Simulation summary

compound; symmetry; method; remark; result; expt.
LiCl; P63mc; PBE; without LO-TO splitting; highest Γ-point phonon frequency 366 cm-1; LiCl (Fm-3m): highest zone-centre phonon 201 cm⁻¹ (film, far-infrared transmission)
K2Na2OCl2; #139; PBE+D3(BJ); doubtful: it includes the strain energy of another functional's geometry; enthalpy of formation -1.59 eV per atom; -